Simulation summary

According to HSE06, the (110) surface of Sr2Cu (space group I4/mmm) (8.0 Å film) has a calculated VBM–CBM gap of 0.00 eV.

According to HSE06, a (100) film of ScRhPtIn (about 11 Å thick, with Ga for the outermost In) has a calculated VBM–CBM gap of 0.00 eV.

At the TASK level, tetragonal Cu3Al3SiSe8 (space group P-4, #81) shows a calculated VBM–CBM gap of 2.36 eV.

At the HSEsol level, tetragonal Hf2CrN3 (space group I4/mmm, #139) shows a calculated VBM–CBM gap of 0.00 eV.

According to HSE06, a (11-20) film of La4N2O (thickness t ≈ 9 Å (ordered-cell indices), Gd substitution at the outermost La sites) has a calculated VBM–CBM gap of 0.00 eV.

In the lab, CaTiO3 (Pnma) shows a band gap of 3.49 eV. At the PBEsol+DMFT level, rhombohedral CaTiO3 (space group R-3, #148) shows a calculated VBM–CBM gap of 5.00 eV.

In experiments on bulk LaScO3 (Pnma), the band gap is 6.0 eV (onset of optical conductivity). According to HSE06, hexagonal LaScO3(11-20) surface (space group P-6m2, #187) (17.8 Å thick film) has a calculated VBM–CBM gap of 1.92 eV.

According to HSE06, tetragonal Zn4STe3(1 0 0) surface (space group I-42m, #121) (8.8 Å thick film) has a calculated VBM–CBM gap of 1.43 eV.

According to BEEF-vdW, rhombohedral Pt2CuIn4 (space group R-3m, #166) has a calculated VBM–CBM gap of 0.00 eV.

At the PBEsol level, the (10-10) surface of MgLaCu2 (space group P63/mmc) (7.9 Å film) shows a calculated VBM–CBM gap of 0.00 eV.

At the LDA level, a (001) film of Ba2CoN2 (with a thickness of about 13 Å, orientation given in the ordered crystal's own axes) shows a calculated VBM–CBM gap of 0.00 eV.

At the LDA level, monoclinic PbSn4Se5(1 0 0) surface (space group C2/m, #12) (6.1 Å thick film) (remark: doubtful: the cells may differ in a second way, such as a distortion that only some of them made, so their differences needn't come from the stated change) shows a calculated VBM–CBM gap of 0.56 eV.

At the HSEsol level, a (11-20) film of Cs2KI3 (parent-cubic {110} orientation, with a thickness of about 10 Å) shows a calculated VBM–CBM gap of 4.49 eV.

According to PBEsol, trigonal TaCrN(10-10) surface (space group P31m, #157) (17.5 Å thick film) has a calculated VBM–CBM gap of 0.00 eV.

According to PBEsol, tetragonal MnNi2Cu(1 0 0) surface (space group I4/mmm, #139) (5.4 Å thick film) has a calculated VBM–CBM gap of 0.00 eV.

At the PBEsol level, monoclinic LiPoO2Br(0 1 0) surface (space group P21/m, #11) (8.2 Å thick film) shows a calculated VBM–CBM gap of 2.80 eV.

At the HSE06 level, TaNbPd (space group P4/nmm) shows a calculated VBM–CBM gap of 0.00 eV.

According to HSE06, ZnWSe4 (space group Pnc2) has a calculated VBM–CBM gap of 0.00 eV.

According to HSE06, rhombohedral RbYTlInI6 (space group R3, #146) has a calculated VBM–CBM gap of 3.53 eV.

At the LDA level, cubic IrRhZnSn(1 1 0) surface (space group F-43m, #216) (4.4 Å thick film) shows a calculated VBM–CBM gap of 0.00 eV.

At the LDA level, tetragonal Ti3Sn(1 0 0) surface (space group I4/mmm, #139) (4.0 Å thick film) shows a calculated VBM–CBM gap of 0.00 eV.

According to HSE06, orthorhombic CoNiGe (space group Pmc21, #26) has a calculated VBM–CBM gap of 0.00 eV.

According to HSE06, hexagonal IrNi5(10-10) surface (space group P-62m, #189) (15.0 Å thick film) has a calculated VBM–CBM gap of 0.00 eV.

At the MS-B86bl level, a sheet of hexagonal In2SeS (space group P63mc, #186) (thickness of 2 layers) shows a calculated VBM–CBM gap of 1.56 eV.

At the B1WC level, monoclinic Ag4Cu2AsPSe8 (space group C2, #5) shows a calculated VBM–CBM gap of 0.75 eV.

At the HSEsol level, rhombohedral Sr2ScBiO6 (space group R-3, #148) shows a calculated VBM–CBM gap of 3.91 eV.

At the PBEsol level, SrCuMnGe2 (space group I-4m2) shows a calculated VBM–CBM gap of 0.00 eV.

At the HSE12s+SOC level, monoclinic Ba2CaMoO6(0 1 0) surface (space group C2/m, #12) (5.9 Å thick film) shows a calculated VBM–CBM gap of 3.94 eV.

Experiment gives Ti3S (phase not stated) a band gap of 0 eV (metallic, no gap). At the LDA level, orthorhombic Ti3S (space group Cmcm, #63) shows a calculated VBM–CBM gap of 0.00 eV.

At the HSE06+D3(BJ) level, a sheet of TeAsCl (space group P63mc) (2 layers) shows a calculated VBM–CBM gap of 0.71 eV.

At the HSE06 level, trigonal Ni2ZnAl2 (space group P-3m1, #164) shows a calculated VBM–CBM gap of 0.00 eV.

According to HSE06, trigonal KRhSe2(10-10) surface (space group P-3m1, #164) (9.9 Å thick film) has a calculated VBM–CBM gap of 1.22 eV.